Simulation summary

Measurements on unstrained SiC (P3m1) find a volume of 10.34 Å³/atom (diffraction). MEAM (force field) predicts that 10H-SiC (space group P3m1) (+3.6% biaxial strain in the (0001) plane) has a volume per atom of 11.0 Å³/atom.